{"compound": "In2HfI6", "space_group": "P-31m", "method": "DFT-LDA", "volume [Å³/atom]": 38.3}
{"compound": "tetragonal Rb4(O2)Br2", "space_group": "I4/mmm", "method": "HSE", "calculated least direct gap [eV]": 3.07}
{"compound": "pseudo-hollandite RbCr5Se8", "method": "r²SCAN", "volume [Å³/atom]": 22.1}
{"compound": "monoclinic Na15Lu15Cd2O32", "space_group": "C2", "method": "HSE", "magnetic moment [μB/atom]": 0.00}
{"compound": "rhombohedral YCuOSe", "space_group": "R-3m", "method": "r2SCAN+rVV10", "calculated least direct gap [eV]": 1.46, "experimental value": "YCuOSe (tetragonal, P4/nmm): optical gap 2.58 eV (powder, direct, diffuse reflection)"}
{"compound": "rhombohedral Ho2NiAl3", "space_group": "R-3m", "method": "r²SCAN", "volume [Å³/atom]": 18.4}
{"compound": "orthorhombic ReCl4 (rhenium tetrachloride)", "space_group": "Fdd2", "method": "r2SCAN+rVV10", "density [g/cm³]": 4.80, "energy above competing phases [meV/atom]": 44, "cohesive energy [eV/atom]": 3.50}
{"compound": "orthorhombic RaAc2S4", "space_group": "Pnma", "method": "HSE", "magnetic moment [μB/atom]": 0.00}
{"compound": "hexagonal Co3In2Sn", "space_group": "P6/mmm", "method": "GGA-PBEsol", "remark": "the magnetic order is undecided", "magnetic moment [μB/atom]": 0.27}
{"compound": "tetragonal La2InGe2", "space_group": "P4/mbm", "method": "GGA-PBEsol", "magnetic moment [μB/atom]": 0.00}
{"compound": "orthorhombic PbPd3O6", "space_group": "Cmmm", "method": "r²SCAN", "density [g/cm³]": 8.42, "energy above competing phases [meV/atom]": 24, "cohesive energy [eV/atom]": 3.89, "states at Fermi level [per eV per atom]": 0.59}
{"compound": "tetragonal Cu2MnGeTe4", "space_group": "I-4", "method": "r²SCAN", "density [g/cm³]": 5.70, "energy above competing phases [meV/atom]": 19, "cohesive energy [eV/atom]": 3.22}
{"compound": "monoclinic Eu2SiO4 (europium orthosilicate)", "space_group": "C2/m", "system": "gap: HSE06, wavelength: 589, thickness: 500", "method": "r2SCAN with independent particles and HSE06's gap, at 589 nm", "refractive index at 589 nm": 2.15, "birefringence at 589 nm": 0.152, "experimental value": "Eu2SiO4 (P21/c): refractive index 1.915 (at 589 nm, greatest principal value, 295 K, interference microscopy on immersed wedges)"}
{"compound": "cubic NaNbF6 (sodium hexafluoroniobate)", "space_group": "Fm-3m", "method": "HSE", "volume [Å³/atom]": 18.6}
{"compound": "triclinic Ag2AsCl5", "space_group": "P-1", "method": "r²SCAN", "density [g/cm³]": 3.71, "cohesive energy [eV/atom]": 2.57}
{"compound": "Fe2OF4", "space_group": "Cc", "method": "r2SCAN+U", "largest atomic moment [μB]": 3.98, "magnetisation [T]": 0.00, "lead of parallel spins over the best other order [meV per magnetic atom]": -161}
{"compound": "rhombohedral KIrS2", "space_group": "R-3m", "method": "GGA-PBE", "volume [Å³/atom]": 20.3}
{"compound": "tetragonal Ca3HgTl", "space_group": "I4mm", "method": "GGA-PBEsol", "volume [Å³/atom]": 29.5}
{"compound": "cubic Na3As (sodium arsenide)", "space_group": "Fm-3m", "method": "HSE", "calculated least direct gap [eV]": 0.87}
{"compound": "cubic CsPtSn", "space_group": "P-43m", "method": "r²SCAN", "volume [Å³/atom]": 39.4}
{"compound": "NiMnTe", "space_group": "P4/nmm", "method": "r²SCAN", "calculated least direct gap [eV]": 0.12}
{"compound": "monoclinic La2TeI4", "space_group": "P21/m", "method": "r2SCAN+D4", "volume [Å³/atom]": 40.5}
{"compound": "monoclinic K2PdTeO5", "space_group": "P21/m", "method": "r²SCAN", "bulk modulus [GPa]": 38}
{"compound": "monoclinic Tl3TaO4", "space_group": "P21", "method": "HSE", "magnetic moment [μB/atom]": 0.00}